DFT results

r2SCAN+rVV10 gives the BiScSe₂(011̄5) surface (space group R3̄m) (remark: perhaps lowered by a distortion) a γ_surf of 0.44 J/m^2. r2SCAN+rVV10 gives the (120) surface of CdIn4P4Se (space group I-4) a γ_surf of 0.78 J/m^2. r2SCAN meta-GGA gives La₂Ni₃ZnSi₄ (space group P4̄m2) a ρ of 6.29 g/cm^3, a formation energy with respect to competing phases of 16 meV atom⁻¹, a cohesive energy E_c of 4.92 eV/atom and a DOS at the Fermi level of 0.46 per eV per atom. Boltzmann equation in r2SCAN+rVV10 gives Ag₂Ga₂SeS₃ (space group C2) a proportion of κ_L due to wave-like phonon tunnelling at 300 K (Boltzmann equation, r2SCAN) of 20.05 %, a lattice thermal conductivity anisotropy ratio κ_max/κ_min at 300 K (BTE, r2SCAN) of 1.15, a lowest principal lattice thermal conductivity at 300 K from the phonon Boltzmann equation with r2SCAN force constants of 0.60 W m-1 K-1, a mean relative phonon linewidth at 300 K (BTE, r2SCAN) of 4.33 % and a BTE-calculated mean phonon thermal conductivity κ_ph at 300 K using the r²SCAN functional of 0.64 W m-1 K-1. r2SCAN meta-GGA gives La₇Rh₅ (space group Cm) a B_0 of 35 GPa. r2SCAN meta-GGA gives Rh₂HfSi (space group Cmcm) a net magnetization of 0.00 μB/atom. HSEsol predicts that BaNiO₃ (space group P6₃cm) has a V/N of 12.8 Å^3/atom. Measurements on BaNiO3 (P63mc) find a volume of 13.20 Å³/atom (diffraction). r2SCAN+rVV10 gives MgZn₇O₈ (space group P3m1) a net magnetization of 0.00 μB/atom.